Crystal; Space group; System; measured; Functional; Remark; Result
rocksalt MgS; Fm-3m, no. 225; -; volume 17.61 Å³/atom (diffraction); r²SCAN; -; volume 17.5 Å³ per atom
WMoO6; P21/c; (001) surface, on: anion; -; r2SCAN+U; -; adsorption energy of atomic hydrogen on a surface anion -0.89 eV
CdSnAs2; Pbam, no. 55; -; CdSnAs2 (chalcopyrite, I-42d): density 5.71 g/cm³ (298 K); r2SCAN+rVV10; -; "theoretical density 5.53 g/cm³; E_hull (compound itself excluded from the hull) 55 meV per atom; atomisation energy per atom 2.86 eV/atom; N(EF) 0.00 per eV per atom"
Ca6Mg16Zn7; Fm-3m; -; -; r²SCAN; -; net spin moment 0.00 μ_B/atom
PtTe; R-3m, no. 166; -; -; r2SCAN+rVV10; -; formation enthalpy -0.21 eV/atom
K4Cu3NiS5; Pm, no. 6; -; -; r²SCAN; -; calculated energy band gap 0.00 eV
TaSbO4; Pbcn; -; -; r²SCAN; -; net spin moment 0.00 μ_B/atom
CsIr2Si2; I4/mmm, no. 139; -; -; r²SCAN; -; "theoretical density 7.85 g/cm³; E_hull (compound itself excluded from the hull) 81 meV per atom; atomisation energy per atom 5.34 eV/atom; N(EF) 0.49 per eV per atom"
SrIr2O6; P-31m, no. 162; -; -; r2SCAN, with HSE06's ε∞; -; εs 13.9
Li2SbAsO6; R3, no. 146; -; -; evGW0 from r2SCAN; -; lowest direct quasiparticle bandgap at the evGW₀ level 6.73 eV
HgCd2Se2S; Cmc21; -; -; G₀W₀@r2SCAN; -; one-shot GW band gap 1.28 eV
Mn2Co5Si12; I4/mmm, no. 139; -; -; r²SCAN; -; net spin moment 0.00 μ_B/atom
HgZn3O4; Pmn21; -; -; the study of doping limits (r2SCAN, against HSE06's band edges); -; "n-type doping limit below the CBM -1.29 eV; p-type dopability limit above the valence band edge 0.23 eV; minimum of the electron and hole doping limits -1.29 eV"
FeNi3; Pmmn, no. 59; -; "Fe0.25Ni0.75 (Pm-3m): ordered moment 3.1 μB (single crystal, for Fe, 300 K, atomically ordered, neutron scattering); FeNi3 (fcc): saturation magnetisation 1.265 T (300 K)"; r²SCAN; -; "highest magnetic moment on any atom 3.11 μ_B; saturation magnetization 1.38 T; magnitude of the spin polarisation P at the Fermi energy 61 %; E(lowest non-FM order) − E(FM) 80 meV per magnetic atom"
WMoSe4; Pm; -; -; r2SCAN+rVV10; -; net spin moment 0.00 μ_B/atom
NaZnSnPS; R3m, no. 160; -; -; r2SCAN+rVV10; -; "theoretical density 3.96 g/cm³; E_hull (compound itself excluded from the hull) 49 meV per atom; atomisation energy per atom 3.23 eV/atom"
ZnBeGe2N4; I-4, no. 82; -; -; r²SCAN; -; "hydrogenic donor binding energy 40.3 meV; orbit radius of a donor electron in the hydrogenic model 18.1 angstrom; static dielectric constant for point-charge screening 9.8"
MgCd2Se2S; Cmc21, no. 36; -; -; a fit to the RPA's screening (on r2SCAN's bands); -; inverse screening radius 1.18 Å⁻¹
Cd4Se3S; Pmn21; (110) surface; -; r2SCAN+rVV10; -; surface energy 0.45 J/m²
cubic pyrochlore Sc2Ge2O7; -; start: r²SCAN; -; G₀W₀@r2SCAN; -; "minimum direct G0W0 band gap (r2SCAN starting point) 6.54 eV; Eg,dir − Eg (G0W0 on r2SCAN) 0.11 eV"
BaAgTeF; P4/mmm, no. 123; -; -; r2SCAN+rVV10; -; volume 25.0 Å³ per atom
ScTi6Ru7; R-3; (21-34) surface; -; r²SCAN; -; surface energy 2.87 J/m²
InAlTeO6 (10-12) surface; P-31c, no. 163; -; -; band alignment in G0W0 (on r2SCAN's bands); about 1.0 eV less on a face of like energy; "G0W0 ionization potential 9.86 eV; EA (G0W0, most stable surface) 5.08 eV"
CdPdF6; R-3, no. 148; -; -; r2SCAN+rVV10; -; net spin moment 0.00 μ_B/atom
Y2PdAu3; P4mm, no. 99; -; -; LDA; -; volume 19.2 Å³ per atom
Mg2Rh2Hg; Cmcm; -; -; r²SCAN; -; formation enthalpy -0.33 eV/atom
PbNbF7; Pa-3, no. 205; -; -; r²SCAN; with most of the surface rearranged; "average surface energy of the equilibrium crystal shape 0.29 J/m²; flatness of the crystal's equilibrium form 1; crystal elongation from the Wulff construction 1; equilibrium crystal shape (ECS) sphericity Ψ 0.94; formation energy of a 5 nm nanoparticle -3.130 eV/atom"
PbSc2S4; Cmcm, no. 63; -; -; r²SCAN; -; "average surface energy of the equilibrium crystal shape 0.51 J/m²; Wulff area fraction of the main facet family 32 %; flatness of the crystal's equilibrium form 1.22; crystal elongation from the Wulff construction 1.08; equilibrium crystal shape (ECS) sphericity Ψ 0.90; formation energy of a 5 nm nanoparticle -1.659 eV/atom"
Ba3Bi2(PO4)4; C2/c, no. 15; -; -; HSE; -; formation enthalpy -2.53 eV/atom
Ti4CN3; Pm-3m; -; -; r²SCAN; -; "theoretical density 5.30 g/cm³; E_hull (compound itself excluded from the hull) 5 meV per atom; atomisation energy per atom 6.82 eV/atom; N(EF) 0.36 per eV per atom"
Ba14PbBi6In6UO42; R-3, no. 148; -; -; r2SCANh; -; calculated energy band gap 0.71 eV
BaSnAs2; C2/c, no. 15; -; -; r²SCAN; -; volume 32.0 Å³ per atom